Calculated properties

| crystal | space group | system | theory | remark | result | experiment |
|---|---|---|---|---|---|---|
| cesium vanadium trichloride (CsVCl₃) | P6₃/mmc | +1.5% biaxial strain parallel to (0001) | PBEsol | doubtful: the run may have ended in a false, metastable or unconverged electronic or spin state | volume 26.2 Å^3/atom | unstrained CsVCl3 (P63/mmc): volume = 26.79 Å³/atom (diffraction) |
| CaBi2TiO6 | R3 | at 8 GPa | HSE06 | - | volume 13.0 Å^3/atom | - |
| NiUC₂ | P4/nmm | - | PBEsol | - | cell length a 3.452 angstrom; lattice constant c 7.253 angstrom; volumetric mass density 12.32 g cm⁻³; mean NN distance 1.823 angstrom | a = 3.512, c = 7.339 Å (polycrystal, powder X-ray diffraction) |
| ZrNbN₂ | P6̄m2 | - | PBEsol | - | volume 11.0 Å^3/atom | - |